Calculated properties

With rev-vdW-DF2, we obtain for ordered Sn0.6Ge0.4S2 [P-3m1] (-1.6% biaxial strain parallel to (0001)) a strain energy of 5.153 meV/atom and an average in-plane normal stress (+ tensile, − compressive) of -2.433 GPa.

With HSE06+D3, we obtain for ordered Hf0.5Ti0.5S2 [P2/m] a mean Ti–neighbor distance (6 nearest neighbors) of 2.431 Å.

Calculations on rhombohedral arsenic telluride (+1.6% biaxial strain parallel to (0001)) with r2SCAN+D3(BJ) yield an average volume per atom of 28.4 Å³/atom. In the lab, unstrained As2Te3 (C2/m) shows a volume of 28.47 Å³/atom (diffraction).

With SevenNet-l3i5 (machine-learned potential), we obtain for rock salt barium oxide (under biaxial strain of +2.4% in the (001) plane, other dimensions fixed) a strain energy of 11.62 meV/atom and an average in-plane normal stress (+ tensile, − compressive) of 3.262 GPa.

With r²SCAN, we obtain for B-V2O5 [C2/c] (+4.5% shear strain between [001] and [010]) a static dielectric constant ε0 of 63.0. In the lab, unstrained V2O5 (Pmmn) shows a static permittivity of 14.

With GGA-PBEsol, we obtain for indium disilicate [P21/c] an average volume per atom of 11.9 Å³/atom. When In2Si2O7 (C2/m) is measured, the volume is 11.89 Å³/atom (300 K, diffraction).

With HSE, we obtain for Ti2Ru [P4/mmm] an average DOS within approximately ±0.2 eV of the Fermi level of 0.583 states/eV per atom.

Calculations on ordered Mg0.25Cd0.25Hg0.5Te [Pm] with PET-MAD-S 1.6 (machine-learned potential) yield a lowest ω_opt(Γ) (< 0 if imaginary) of 20.67 cm-1.

Calculations on ordered ZnSn0.5Ge0.5N2 [I-4] with r²SCAN yield a lowest ω_opt(Γ) (< 0 if imaginary) of 155.3 cm-1, a mean κ_lat (T = 300 K) of 43.82 W m-1 K-1, a 300 K lattice thermal conductivity (LTC) transverse to the c axis of 42.50 W m-1 K-1, a c-axis lattice thermal conductivity at room temperature of 46.47 W m-1 K-1 and an orientation-averaged phonon thermal conductivity at room temperature for isotopically pure material of 47.46 W m-1 K-1.

Calculations on Mo2RuTi2 [I4/mmm] with vdW-DF2 yield an average DOS within approximately ±0.2 eV of the Fermi level of 0.488 states/eV per atom.

With mBEEF, we obtain for NaRhSe2 [R3m] an average volume per atom of 20.4 Å³/atom.

With DSH, we obtain for BaSrW2O8 [I-4m2] a theoretical band gap of 8.39 eV.

Calculations on CGeTa2 [R3m] with PET-OMat-S (machine-learned potential) yield a lowest ω_opt(Γ) (< 0 if imaginary) of 127.2 cm-1.

Calculations on CdPbS2Sn4Te4 [Cm] with r²SCAN yield an average volume per atom of 31.5 Å³/atom.

Calculations on Al3N6Sc2Y [P3m1] with PET-OMAD-S (machine-learned potential) (remark: without LO-TO splitting) yield a highest Γ-point phonon frequency of 712 cm-1.

Calculations on AsBaPt2 [I-42d] (-1% uniaxial strain parallel to [110]) with r²SCAN yield a lowest ω_opt(Γ) (< 0 if imaginary) of 18.08 cm-1.

Calculations on AlCu3Ni2 [P6/mmm] with GGA-PBEsol yield a theoretical band gap of 0.00 eV.

Calculations on CaO6TeZr [P312] with GGA-PBEsol yield an orientationally averaged refractive index in the long-wavelength limit of 1.972 and a double refraction (ne − no) of -0.287.

Calculations on CaGaIrMg [R3m] with optB88-vdW yield an average DOS within approximately ±0.2 eV of the Fermi level of 0.655 states/eV per atom and a mean Fermi velocity ⟨vF⟩ of 3.998 10⁵ m/s.

Calculations on Lu3Zr [Pm-3m] with MACE-MPA-0 (machine-learned potential) yield an isotropic shear modulus μ (Hill approximation) of 37.06 GPa, a VRH-averaged elastic modulus E of 93.10 GPa, an elastic tensor component C11 of 94.96 GPa, an elastic tensor component C12 of 47.88 GPa, an elastic tensor component C44 of 50.25 GPa and a Poisson's ratio νH in the Hill approximation of 0.256.

Calculations on ordered TiMo0.5W0.5Ge2Si2 [C222] with r²SCAN yield a density of 7.390 g/cm³, a mean nearest-neighbour distance of 2.542 Å, an a of 8.525 Å, a length of lattice vector b of 8.643 Å, a length of lattice vector c of 4.747 Å and a mean W–neighbor distance (10 nearest neighbors) of 2.715 Å.

With SCAN0, we obtain for KLiTe2Zn [P3m1] a theoretical smallest direct gap of 2.547 eV.

With rVV10, we obtain for GeO3Ti [P21/m] an average volume per atom of 13.9 Å³/atom.

With r²SCAN, we obtain for IrNiTa [P63/mmc] an a of 4.248 Å, a length of lattice vector c of 5.356 Å, a density of 17.14 g/cm³ and a mean nearest-neighbour distance of 2.528 Å.

Calculations on AsP2Sc4Te [Cmmm] with GGA-PBEsol yield an average volume per atom of 20.0 Å³/atom.

Calculations on HfZrAsP [R3m] with RPA@r2SCAN yield a ΔEf of -1.31 eV/atom.

With HSE, we obtain for YSi [P21/m] a theoretical band gap of 0.00 eV. As measured, YSi (Cmcm) has a band gap of 0 eV (metallic, no gap).

Calculations on Au4Ga3 [I4/mmm] (on the lattice of Au4Al3) with HSE yield a theoretical band gap of 0.00 eV.

With vdW-DF-cx, we obtain for magnesium chromate [Cmcm] a ΔEf of -2.35 eV/atom. Experimentally, MgCrO4 (phase not stated) has a formation enthalpy of -1342.8 kJ/mol (298 K).

With GFN1-xTB (tight binding), we obtain for ordered BeTe0.75Se0.25 [Amm2] (+1% biaxial strain parallel to (010)) an average volume per atom of 21.8 Å³/atom.

Calculations on BaNa4P2 [R-3m] with HSE yield a theoretical band gap of 1.56 eV.

Calculations on BCNa [P-6m2] with LDA yield a theoretical smallest direct gap of 0.878 eV.